First-principles data

With r2SCAN, we obtain for EuCa3Zn2 in P4mm (remark: without LO-TO splitting) a top zone-centre optical mode of 168 cm^-1.
With HSE06, we obtain for Si5Sn in I-4m2 (remark: doubtful: it includes the strain energy of another functional's geometry) a formation energy per atom of 0.10 eV/atom.
Calculations on wurtzite cadmium sulfide (+3% (0001) biaxial strain) with PET-MAD-S 1.6+D3(BJ) (machine-learned potential) yield an energy relative to the unstrained structure of 12.10 meV/atom and a mean biaxial stress (tension positive) of 2.566 GPa.
Calculations on Mg4RhCd in P4/mmm with HSE06 (remark: without LO-TO splitting) yield a top zone-centre optical mode of 345 cm^-1.
Calculations on BaTiV2O8 in P-3m1 with DD-r2SCANH yield a calculated E_gap of 4.76 eV.
Calculations on Na2ZnGeTe4 in I-4 with HISS+SOC yield a calculated E_gap of 1.95 eV.
Calculations on 3R beta-CuCNS in R3m with LDA yield a formation energy per atom of 0.09 eV/atom.
Calculations on AlGa3O4 in C2 with PBEsol yield a shear modulus (VRH average) of 52.29 GPa, a polycrystalline Young's modulus (Hill) of 133.6 GPa, a highest zone-center phonon frequency of the computed cell of 668.8 cm^-1, a mixing enthalpy with respect to Immm GaO and Immm AlO of -25.19 meV/atom, a VRH Poisson's ratio of 0.277 and a polycrystalline longitudinal elastic wave velocity vl of 6.006 km/s.
Calculations on BaNiGe in P4/nmm with r2SCAN yield a phonon-limited basal-plane resistivity at 300 K of 32.07 μΩ-cm, a phonon-limited electrical resistivity ρc at 300 K of 86.71 μΩ-cm, a λe-ph of 0.415 and a mean free path of electrons at 300 K of 6.249 nm.
Calculations on HfCoGe2 in P4/nmm with mBEEF yield a volume per atom of 15.1 Å^3/atom.
Calculations on CaMgS2 in P4/mmm with PBEsol+SOC yield a calculated E_gap of 2.09 eV.
With LAK, we obtain for VWCr2 in Fm-3m a density of states within about 0.2 eV of the Fermi energy of 0.521 states/eV per atom and an average Fermi velocity of 5.303 10⁵ m/s.
With LAK, we obtain for Hf2GeN in P63/mmc (+2.4% biaxial strain in the (0001) plane) a volume per atom of 15.9 Å^3/atom.
With SevenNet-0 (machine-learned potential), we obtain for LiCu2SbS4 in I-42m a shear modulus (VRH average) of 14.67 GPa, a polycrystalline Young's modulus (Hill) of 39.99 GPa, a c11 of 60.03 GPa, a c12 of 41.35 GPa, a c13 of 42.78 GPa and a c33 of 63.40 GPa.
With MACE-MPA-0 (machine-learned potential), we obtain for MoPt2-type VNi2 (-0.8% (010) biaxial strain) a volume per atom of 11.5 Å^3/atom. Measurements on unstrained VNi2 (Immm) find a volume of 11.57 Å³/atom (diffraction).
Calculations on Cd5HgTe6 in P31m with optB86b-vdW yield an electron effective mass of 0.03 mₑ.
With r2SCAN, we obtain for LaRhH6 in R-3m an a of 4.653 angstrom, a cell length c of 11.83 angstrom, a mass density of 5.568 g/cm^3 and a nearest-neighbor distance averaged over all atoms of 1.755 angstrom.
Calculations on CsLiMgTe2 in I-4m2 with RS-DDH yield a calculated E_gap of 3.68 eV.
Calculations on Sc2GeSb2Te7 in P-3m1 (+2% (0001) biaxial strain) with HSE06 yield a calculated minimum direct energy gap of 0.866 eV.
Calculations on Na2PdSe2 in Cmc21 with PBEsol yield a calculated E_gap of 0.65 eV.
Calculations on Cd2SiGeP4 in I-4 with r2SCAN yield a mass density of 4.271 g/cm^3, a nearest-neighbor distance averaged over all atoms of 2.342 angstrom, an a of 5.728 angstrom, a cell length c of 10.65 angstrom, a mean nearest-neighbour (NN) distance of germanium for a coordination number of 4 of 2.336 angstrom and a mean nearest-neighbour (NN) distance of silicon for a coordination number of 4 of 2.253 angstrom.
Calculations on LaTeF in P63/mmc with AM05 yield a c13 of 38.76 GPa, a c33 of 108.5 GPa, a c44 of 42.79 GPa, a VRH Poisson's ratio of 0.269, a polycrystalline longitudinal elastic wave velocity vl of 4.264 km/s and a transverse acoustic velocity vT in polycrystalline form of 2.396 km/s.
Calculations on Nb2Ti2CN2 in Imm2 with optB88-vdW yield a density of states within about 0.2 eV of the Fermi energy of 0.490 states/eV per atom.
Calculations on BeZn4Se5 in I-4 with PBEsol yield a minimum optical phonon frequency ω_min at the Γ point (imaginary modes negative) of 79.51 cm^-1, a mean high-frequency relative permittivity of 7.104, a κph(300 K) perpendicular to the c axis of 13.50 W/m·K and a n_avg (long-wavelength limit, mean over directions) of 2.665.
With SevenNet-0 (machine-learned potential), we obtain for IrSbP in P21/c (remark: without LO-TO splitting) a top zone-centre optical mode of 354 cm^-1.
With PBEsol, we obtain for Sc2TiSiC in P4/mmm (remark: without LO-TO splitting) a top zone-centre optical mode of 641 cm^-1.
Calculations on tetragonal rutile tin dioxide ([100]–[001] shear strain: +4.5%) with LDA yield an energy relative to the unstrained structure of 7.135 meV/atom and a τ_shear of 4.309 GPa.
Calculations on CdZn2S3 in Imm2 with HSE06 yield a calculated minimum direct energy gap of 2.772 eV.
With PET-MAD-S 1.6 (machine-learned potential), we obtain for SrMgAl4 in P6/mmm (uniaxially strained by -2% along [11-20]) an energy relative to the unstrained structure of 2.161 meV/atom and a uniaxial stress σ (positive in tension) of -1.550 GPa.
Calculations on CuAuGa2S4 in I-4 with M06-2X yield a calculated minimum direct energy gap of 4.696 eV.
With WC, we obtain for K2TlVSe4 in I-42m (uniaxially strained by +2% along [001]) a calculated E_gap of 1.19 eV.
Calculations on Na2ZnSnCl6 in R3 with HSE06 yield a formation energy per atom of -1.43 eV/atom.